Crystal  Space group  Case  expt.  Functional  Remark  Result
orthorhombic Mn₂HfTeO₈  Cmmm  -  -  HSE06  -  largest single-site spin moment (m_max) 3.242 Bohr magnetons
trigonal Nb₂Re₂Se₅Te₃  P3m1  -  -  HSE06  doubtful  largest single-site spin moment (m_max) 0.910 Bohr magnetons
tetragonal Cs₂NaVClF₅  I4mm  spins ferromagnetic  -  optB88-vdW  -  largest single-site spin moment (m_max) 1.820 Bohr magnetons
orthorhombic IrAl₂BiO₈  Cmmm  -  -  HSE06  -  largest single-site spin moment (m_max) 1.187 Bohr magnetons
rhombohedral La₂FeNiO₆  R-3  -  -  HSE06  doubtful: the run may have ended in a false, metastable or unconverged electronic or spin state  largest single-site spin moment (m_max) 2.239 Bohr magnetons
tetragonal Cu₂MnGeS₄  I-42m  -  Cu2MnGeS4 (Pmn21): ordered moment 4.3 μB (for Mn, neutron diffraction)  HSE06  -  largest single-site spin moment (m_max) 4.469 Bohr magnetons
NdTe3  Cmcm  -  -  HSE06+D3(BJ)  -  largest single-site spin moment (m_max) 2.873 Bohr magnetons
rhombohedral In₂PbFeCl₆  R-3  -1.6% uniaxial strain along [11-20]  -  r2SCAN  -  largest single-site spin moment (m_max) 3.451 Bohr magnetons
tetragonal MnOF  P4₁2₁2  -  -  HSEsol  not the ground state  largest single-site spin moment (m_max) 3.545 Bohr magnetons
triclinic C₁₄H₁₄NiO₁₆  P-1  -  -  OFR2  -  largest single-site spin moment (m_max) 1.634 Bohr magnetons
trigonal NaCrS₂  P-3m1  on the lattice of NaCrSe2  unstrained NaCrS2 (O3-type layered, rhombohedral, R-3m): ordered moment 3 μB (for Cr, quoted experimental value)  PBEsol  -  largest single-site spin moment (m_max) 2.972 Bohr magnetons; MCA energy (positive for easy-axis anisotropy) 0.014 meV per atom; volumetric magnetocrystalline anisotropy Kmc (positive for easy axis, negative for easy plane) 0.113 MJ/m³; element-resolved orbital moment for the most magnetic element -0.024 Bohr magnetons
FeTeCl7  P1  -  -  TASK  -  largest single-site spin moment (m_max) 4.027 Bohr magnetons
VAu4  C2/m  +2.4% shear strain between [010] and [100]  unstrained VAu4 (I4/m): ordered moment 1 μB (for V, pulsed-field magnetization)  r2SCAN  doubtful: the result may have an error that comes from the set-up or the analysis  largest single-site spin moment (m_max) 2.432 Bohr magnetons
monoclinic NaMnO₂  P2/c  +1.5% uniaxial strain along [001], other dimensions held  unstrained NaMnO2 (C2/m): ordered moment 2.92 μB (for Mn)  PBEsol  -  largest single-site spin moment (m_max) 3.442 Bohr magnetons; E(ε) − E(0) 0.796 meV per atom; uniaxial tensile stress (negative in compression) 1.958 GPa
monoclinic Na₂NiPbO₄  P2/m  -  -  PBEsol  -  largest single-site spin moment (m_max) 1.549 Bohr magnetons
cubic perovskite TlNiF₃  -  -  -  LDA  -  largest single-site spin moment (m_max) 1.518 Bohr magnetons